First-principles data

Calculations on RbLiMnO$_2$ in C2/m with PBE+U yield an enthalpy of formation of -1.84 eV atom⁻¹.
With r2SCAN+D3(BJ), we obtain for zinc blende aluminium phosphide in F$\bar{4}$3m (at 6 GPa) a total (electronic + ionic) dielectric constant of 9.2. Experimentally, AlP (zincblende, F-43m) at ambient pressure has a static permittivity of 9.8.
Calculations on hafnium mononitride (HfN) in P6$_3$/mmc (-3% biaxial strain in the (0001) plane) with DFT (PBE) yield a density of states within about 0.2 eV of the Fermi energy of 0.287 states/eV per atom, a strain energy per atom of 41.89 meV per atom and a mean in-plane stress σ$_∥$ (positive = tensile) of -19.37 GPa.
Calculations on Zn2Sn2P3As in C2 (+1% biaxial strain in the (010) plane) with DFT (PBE) yield a calculated direct band gap of 0.349 eV.
Calculations on CaMgGe in F$\bar{4}$3m (-3% biaxial strain in the (111) plane, other dimensions held) with PBE+D3 yield a strain energy per atom of 15.83 meV per atom and a mean in-plane stress σ$_∥$ (positive = tensile) of -3.571 GPa.
Calculations on NiRu in P4/mmm with DFT (PBE) yield a density of states within about 0.2 eV of the Fermi energy of 1.377 states/eV per atom and a mean Fermi speed of 3.730 10⁵ m/s.
With RPBE, we obtain for GeBiSbTe₄ in No. 119 an enthalpy of formation of -0.03 eV atom⁻¹.
Calculations on 8H-carborundum in P6$_3$mc (started as P63mc (form 1)) with HSE06@PBE yield a calculated direct band gap of 3.890 eV. When SiC (3C, F-43m) is measured, the smallest direct gap is 5.8 eV (X5v-X1c critical point transition, assigned with band calculation, reflectivity).
Calculations on ordered MoS$_{0.25}$Se$_{1.75}$ in P3m1 with HSE06@PBE yield a calculated band-gap energy of 1.03 eV.
With DFT (PBE), we obtain for Au2GaAl3 in Pmmm (at 6 GPa) a unit-cell parameter a of 3.629 Å, a cell parameter along the b axis of 3.921 Å, a c of 7.650 Å, a crystallographic density D$_x$ of 8.306 g/cm^3, a mean nearest-neighbour distance of 2.646 Å and a shortest Al–neighbor distance in the first coordination shell of 2.630 Å.
Calculations on S in P3121 with DFT-LDA (remark: doubtful: it relaxed to a cell whose proportions differ from the given one's by over 8%) yield a cell volume per atom of 19.7 Å³ per atom. When S (Fddd) is measured, the volume is 25.76 Å³/atom (298 K, diffraction).
With DFT (PBEsol), we obtain for TiNbO$_4$ in Pmn2$_1$ (+1.2% biaxial strain in the (100) plane) a cell volume per atom of 11.2 Å³ per atom.
With DFT (PBE), we obtain for RhCuAl$_2$ in P4/mmm an enthalpy of formation of -0.64 eV atom⁻¹.
Calculations on La$_2$MnAlO$_6$ in P4/mmm with DFT (PBEsol) yield a density of states within about 0.2 eV of the Fermi energy of 0.223 states/eV per atom and a largest atomic spin magnetic moment of 2.992 Bohr magnetons.
With DFT (r2SCAN), we obtain for TaPbSe2 in P-6m2 (-2% uniaxial strain along [11-20]) (remark: without LO-TO splitting) an ω$_{max}$(Γ) of 280 cm-1.
Calculations on Ga3AlN4 in Pm (at 16 GPa) with DFT (r2SCAN) yield an effective mass of electrons of 0.25 mₑ.